Within DFT (r2SCAN), Ba2Eu2ZnPtO8 in Pnma is found to have an electron density of states mass of 12 m_e, an effective density of conduction states at 300 K of 1.1e+21 per cm³, a distance to the next conduction band of its spin of 0.00 eV, a distance to the conduction bottom of the other spin of 2.18 eV, a hole mass of 10 m_e and a hole density of states mass of 8.1 m_e.
Within r2SCAN+rVV10, Cs2NbBr5Cl in I4mm is found to have an electron density of states mass of 2.9 m_e, an effective density of conduction states at 300 K of 1.3e+20 per cm³, a distance to the next conduction band of its spin of 0.06 eV, a hole mass of 19 m_e, a hole density of states mass of 8.3 m_e and an effective density of valence states at 300 K of 6e+20 per cm³.
Within DFT (r2SCAN), Li3HoBi2S6 in C2/m is found to have an electron density of states mass of 0.96 m_e, an effective density of conduction states at 300 K of 2.3e+19 per cm³, a distance to the next conduction band of 0.67 eV, a hole mass of 0.48 m_e, a hole density of states mass of 0.66 m_e and an effective density of valence states at 300 K of 1.3e+19 per cm³.
EuAl2Si2O8 in P-3 was studied in DFT (r2SCAN), where its electron density of states mass equals 0.29 m_e, its effective density of conduction states at 300 K equals 4e+18 per cm³, its distance to the next conduction band of its spin equals 2.09 eV, its distance to the conduction bottom of the other spin equals 0.15 eV and its distance to the next valence band of its spin equals 0.00 eV.
Within r2SCAN+rVV10, BaP2 in Pc is found to have an electron density of states mass of 0.59 m_e, an effective density of conduction states at 300 K of 1.1e+19 per cm³, a distance to the next conduction band of 0.33 eV, a hole mass of 0.96 m_e, a hole density of states mass of 1.1 m_e and an effective density of valence states at 300 K of 2.8e+19 per cm³.
Within r2SCAN+rVV10, Zn3BeTe4 in P-43m is found to have an electron density of states mass of 0.67 m_e, an effective density of conduction states at 300 K of 1.4e+19 per cm³, a distance to the next conduction band of 0.00 eV, a hole mass of 0.51 m_e, a hole density of states mass of 1.7 m_e and an effective density of valence states at 300 K of 5.6e+19 per cm³.
Within r2SCAN+rVV10, C16H20N2O6 in P-1 is found to have an electron density of states mass of 9.7 m_e, an effective density of conduction states at 300 K of 7.6e+20 per cm³, a distance to the next conduction band of 0.07 eV, a hole mass of 8.4 m_e, a hole density of states mass of 9.9 m_e and an effective density of valence states at 300 K of 7.9e+20 per cm³.
LaAs3O9 in Cmcm was studied in DFT (r2SCAN), where its electron density of states mass equals 0.41 m_e, its effective density of conduction states at 300 K equals 6.6e+18 per cm³, its distance to the next conduction band equals 1.09 eV, its hole mass equals 1.9 m_e, its hole density of states mass equals 2.6 m_e and its effective density of valence states at 300 K equals 1e+20 per cm³.
Cs3BSe3O12 in P2_1/c was studied in DFT (r2SCAN), where its electron density of states mass equals 0.99 m_e, its effective density of conduction states at 300 K equals 2.5e+19 per cm³, its distance to the next conduction band equals 0.09 eV, its hole density of states mass equals 17 m_e, its effective density of valence states at 300 K equals 1.7e+21 per cm³ and its distance to the next valence band equals 0.00 eV.
CaAgSb in Pnma was studied in DFT (r2SCAN), where its electron density of states mass equals 1.1 m_e, its effective density of conduction states at 300 K equals 2.7e+19 per cm³, its distance to the next conduction band equals 0.00 eV, its hole mass equals 0.16 m_e, its hole density of states mass equals 0.21 m_e and its effective density of valence states at 300 K equals 2.5e+18 per cm³. When CaAgSb (Pnma) is measured, the hole mass is 0.5 m_e (polycrystal, 323 K, Seebeck and Hall data).
Tl2MgSnS4 in I-42m was studied in r2SCAN+rVV10, where its electron density of states mass equals 0.38 m_e, its effective density of conduction states at 300 K equals 6e+18 per cm³, its distance to the next conduction band equals 1.65 eV, its hole mass equals 0.59 m_e, its hole density of states mass equals 0.85 m_e and its effective density of valence states at 300 K equals 2e+19 per cm³.
Na4SrF6 in R-3c was studied in DFT (r2SCAN), where its electron density of states mass equals 0.66 m_e, its effective density of conduction states at 300 K equals 1.4e+19 per cm³, its distance to the next conduction band equals 2.16 eV, its hole mass equals 4.8 m_e, its hole density of states mass equals 21 m_e and its effective density of valence states at 300 K equals 2.4e+21 per cm³.